Computed values

[WC] V3GeN [Cmcm] (remark: doubtful: it includes the strain energy of another functional's geometry): formation enthalpy = -0.91 eV/atom
[PBE] Cd₄TeSSe₂ [Cm]: formation enthalpy = -0.56 eV/atom
[PBEsol] GaLi₂PTe [P4/mmm] (remark: doubtful: it includes the strain energy of another functional's geometry): formation enthalpy = -0.47 eV/atom
[r²SCAN] AlPtCoTi [Pmmm] (remark: doubtful: it includes the strain energy of another functional's geometry): formation enthalpy = -0.68 eV/atom
[PET-OMat-S (machine-learned potential)] Pb₂CGe [R3m]: formation enthalpy = 0.44 eV/atom
[PBE] TiHfN [Pmn2₁] (remark: doubtful: it includes the strain energy of another functional's geometry): formation enthalpy = -1.24 eV/atom
[PBE] Ti₂SrBaTe₆ [P6̄m2]: formation enthalpy = -1.00 eV/atom
[r²SCAN] WHfN₂ [P6̄m2] (remark: doubtful: it includes the strain energy of another functional's geometry): formation enthalpy = -1.01 eV/atom
[PBEsol] Zn₂Mg₂Cd₄Se₃Te₅ [Pm]: formation enthalpy = -0.56 eV/atom
[r2SCAN+D3(BJ)] H₄CdZnO₄ [P2/m]: formation enthalpy = -1.22 eV/atom
[SevenNet-l3i5 (machine-learned potential)] Ir₃RuO₈ [Cmmm]: formation enthalpy = -0.84 eV/atom
[PET-OMat-S (machine-learned potential)] Ni₃Fe₂Mn [Pmmm]: formation enthalpy = -0.04 eV/atom
[LDA] CrMgK₂F₆ [I4/mmm] (remark: doubtful: it includes the strain energy of another functional's geometry): formation enthalpy = -3.00 eV/atom
[PET-MAD-S 1.6 (machine-learned potential)] Mg3Cd4Hg2Zn3S12 [P31m]: formation enthalpy = -0.97 eV/atom
[LDA] Sc₂YN₃ [C2/c] (remark: doubtful: it includes the strain energy of another functional's geometry): formation enthalpy = -2.18 eV/atom
[PBE+D3(BJ)] MoWSSe₃ [Pmn2₁]: formation enthalpy = -0.69 eV/atom
[SevenNet-0 (machine-learned potential)] HgPbSn₂SeTe₃ [Amm2]: formation enthalpy = -0.30 eV/atom
[PBE+D3(BJ)] B2 cesium hydride (remark: doubtful: it includes the strain energy of another functional's geometry): formation enthalpy = -0.18 eV/atom; vs experiment: CsH (Fm-3m): formation enthalpy = -54.2 kJ/mol, or -0.281 eV per atom (at 298 K, from a table of recommended values)
[MACE-MPA-0 (machine-learned potential)] chromium antimony trisulfide (CrSbS₃) [P3m1], freestanding sheet, 1-layer-thick film (remark: doubtful: it includes the strain energy of another functional's geometry): formation enthalpy = -0.29 eV/atom
[PBEsol] GaNi₂CeAs [I4mm]: formation enthalpy = -0.71 eV/atom
[r2SCAN+rVV10] yttrium niobate (YNbO₄) [P2₁]: formation enthalpy = -3.42 eV/atom
[r²SCAN] Sc₂AgNaTe₄ [P4/mmm]: formation enthalpy = -1.00 eV/atom
[PET-OMat-S (machine-learned potential)] Zn₃S₂Se [P3m1]: formation enthalpy = -0.77 eV/atom
[PBEsol+D3(BJ)] MgZn3S2Se2 [P3m1] (remark: doubtful: it includes the strain energy of another functional's geometry): formation enthalpy = -0.77 eV/atom
[LDA] Cs2AlGaS4 [C2]: formation enthalpy = -1.32 eV/atom
[LDA] Al₂Mo₃Nb₃ [Pmm2]: formation enthalpy = -0.23 eV/atom
[PBEsol] AlGaInSb₃ [Imm2]: formation enthalpy = -0.09 eV/atom
[PBE] PtHfSi₂ [Pmn2₁]: formation enthalpy = -0.62 eV/atom
[PBE] CdBe₃S₂Te₂ [R3m]: formation enthalpy = -0.52 eV/atom
[SevenNet-l3i5 (machine-learned potential)] Rb2O6IBr [R3m]: formation enthalpy = -0.82 eV/atom
[PET-OMAD-S (machine-learned potential)] MoTiC [P3m1]: formation enthalpy = -0.55 eV/atom
[PBE+D3(BJ)] tantalum diselenide (TaSe₂) [P6₃/mmc]: formation enthalpy = -0.81 eV/atom